Simulation summary

According to revPBE, GaV4S8 (F-43m) has a m$_{spin}$(V) of 1.09 Bohr magnetons. In experiments on GaV4S8 (rhombohedral lacunar spinel, R3m), the ordered moment is 0.22 μB (for V, 1.5 K, powder neutron diffraction).